Calculated properties

crystal & space group & system & method & result & observed \\
\hline
HfTaSi4 & Amm2 & - & DFT-PBE & computed VBM–CBM gap 0.00 eV & - \\
PdNiGeSi & Pmn21 & +1.6% biaxial strain in the (001) plane, other dimensions held & DFT-PBEsol & mean nearest-neighbour distance 2.382 Å; minimum distance from Ge to its nearest neighbors 2.423 Å; first-shell Ge bond distance (max.) 2.853 Å & - \\
Hg2Zn5S6Te & R3m & - & hybrid DFT (HSE06) & computed minimum direct band gap 0.351 eV & - \\
alpha-Ta₂C & P3̄m1 & under 5 GPa & DFT-PBE & a 3.104 Å; c lattice constant 4.933 Å; D_calc 15.08 g/cm³; mean nearest-neighbour distance 2.186 Å; minimum distance from Ta to its nearest neighbors 2.186 Å; first-shell Ta bond distance (max.) 2.186 Å & Ta2C (P-3m1) at ambient pressure: a = 3.106, c = 4.946 Å (293 K, diffraction), density = 15.1 g/cm³ (298 K) \\